Simulation summary

[r2SCANh] KNa2Au3AsP [R3m]: V/N = 23.6 A^3/atom
[r²SCAN] Ca2Pd4AgSb3 [#115], neutral Pd-on-Sb antisite (Pd_Sb) (4-fold site), 30-atom cell: average outward movement of the atoms coordinating the defect site = 0.059 angstrom, largest atomic shift in the host crystal = 0.261 angstrom
[r2SCAN+SOC] YbB12 [#225], (001)-oriented surface, 7.5 Å film: vacuum work function = 5.14 eV; vs expt.: YbB12 (phase not stated): work function 4.2 eV (compact sample, effective value at 1900 K, thermionic emission)
[HSE06] Ti3CoS6 [#148], neutral Co-on-S antisite (Co_S), 30-atom cell, from the pure elements (remark: doubtful: it includes the strain energy of another functional's geometry): E_f = -0.98 eV
[r2SCAN+D3(BJ)] Ga2O3 [Pbcn], (100) surface, 7.4 Å film: electron affinity χ = 3.62 eV; vs expt.: Ga2O3 (C2/m): electron affinity 4 eV (single crystal, (100) face, photoemission spectroscopy)
[PBEsol] V6IrRh [#200]: near-Fermi-level density of states (DOS, window half-width ≈ 0.4 eV) = 0.882 states/eV per atom, mixing enthalpy with respect to Pm-3n V3Ir and Pm-3n V3Rh = 0.551 meV per atom
[HSE06] V5Al [#65], (100)-oriented surface, 8.6 Å film: calculated bandgap energy = 0.00 eV
[rVV10] SbVS4 [#12], nanosheet, 2 layers (remark: doubtful: the cells may differ in a second way, such as a distortion that only some of them made, so their differences needn't come from the stated change): cleavage energy E_cl = 0.34 J/m²
[optPBE-vdW] ScHf4N4 [#87]: near-Fermi-level density of states (DOS, window half-width ≈ 0.4 eV) = 0.352 states/eV per atom
[PET-OMat-S (machine-learned potential)] Fe7Ni [P4/mmm], Co substituting for Ni, 1 in 4: substitution energy E_sub = 0.10 eV
[MACE-MPA-0 (machine-learned potential)] HfTa3C4 [#139], neutral Ta-site vacancy (V_Ta) (site 2 of 2), 32-atom cell, from the pure elements: E_f = 4.82 eV
[vdW-DF2] cristobalite-like GeSe2 [#122], Rh replacing Ge (Rh_Ge), 1 in 10 (remark: doubtful: the moment doesn't fit the electron count, so bands are partly filled on this k-mesh): calculated E_gap (HOMO-LUMO) = 0.000 eV
[HSE06] RuCoGaGe [#216]: near-Fermi-level density of states (DOS, window half-width ≈ 0.4 eV) = 0.276 states/eV per atom
[r²SCAN] Ba2In2O5 [#123], Cd replacing In (Cd_In), 1 in 8 (remark: doubtful: the moment doesn't fit the electron count, so bands are partly filled on this k-mesh): total spin moment m_s of the cell = 0.556 Bohr magnetons, largest atomic spin magnetic moment = 0.076 Bohr magnetons
[PET-OMat-S (machine-learned potential)] Mg6ZnIn2 [#189], neutral Mg-site vacancy (V_Mg) (12-fold site), 27-atom cell, from the pure elements: E_f = 0.79 eV
[r²SCAN] BaIrO4 [#15]: a-axis length = 6.673 angstrom, length of lattice vector b = 10.05 angstrom, lattice parameter c = 6.242 angstrom, density ρ = 6.645 g/cm^3, average nearest-neighbor distance = 1.999 angstrom, β (conventional cell) = 109.9 °
[HSE06] Ta3W2C5 [#71], (010)-oriented surface, 6.6 Å film: near-Fermi-level density of states (DOS, window half-width ≈ 0.2 eV) = 0.363 states/eV per atom
[PET-OMat-S (machine-learned potential)] CaZrSi2O7 [#5], B replacing Si (B_Si), 1 in 6: substitution energy E_sub = 3.63 eV
[HSE06] NbRuCu [#107], (110)-oriented surface, 11.4 Å film: calculated bandgap energy = 0.00 eV
[r²SCAN] Sc2PtSn [#11], (010)-oriented surface, 4.4 Å film: average nearest-neighbor distance = 2.658 angstrom, height difference between the highest and lowest nuclei in the film = 2.924 angstrom, minimum interatomic distance = 2.540 angstrom
[HSE06] LaZnAl [Imm2], (100) surface, 4.6 Å film (remark: doubtful: it includes the strain energy of another functional's geometry): γ_surf = 1.16 J/m²
[r2SCAN+rVV10] La9In3O2 [#164], neutral O-site vacancy (V_O), 28-atom cell, from the pure elements: E_f = 6.58 eV
[PBEsol] In5PAs2Sb2 [#119], (100)-oriented surface, 4.4 Å film: calculated bandgap energy = 0.82 eV
[PBEsol] SrAgTaS4 [P21/m]: lowest q = 0 optical phonon frequency ν_opt (minus sign if imaginary) = -44.24 cm-1
[MACE-MPA-0 (machine-learned potential)] BaHg2 [#74], (110)-oriented surface, 10.8 Å film: γ_surf = 0.41 J/m²
[HSE12s] NbPt2Pd6 [#12], (001)-oriented surface, 11.8 Å film: calculated bandgap energy = 0.00 eV
[r2SCAN+D3(BJ)] Pt2PdSe6 [#162], nanosheet, 1 layer: electron affinity χ = 4.61 eV
[r²SCAN] Ta2MoCo8Ni [#156], neutral Co-site vacancy (V_Co) (next to 12 Co, 3 Mo and 1 Ta), 36-atom cell: average outward movement of the atoms coordinating the defect site = 0.006 angstrom, largest atomic shift in the host crystal = 0.053 angstrom
[PET-OMAD-S (machine-learned potential)] BaSbAs [#156], (11-20)-oriented surface, 12.0 Å film (remark: doubtful): γ_surf = 0.27 J/m²
[MS-B86bl] Ta4FeCu [#124], Cr replacing Fe (Cr_Fe), 1 in 4 (remark: doubtful: it includes the strain energy of another functional's geometry): substitution energy E_sub = 0.91 eV
[HSE12s+SOC] RuGa2 [Fddd], In substituting for Ga, 1 in 32: calculated largest gap near E_F = 0.451 eV, calculated E_gap (HOMO-LUMO) = 0.451 eV; vs expt.: undoped RuGa2 (Fddd): band gap 0.42 eV
[EAM (force field)] Zr4CoAg [#124]: V/N = 19.9 A^3/atom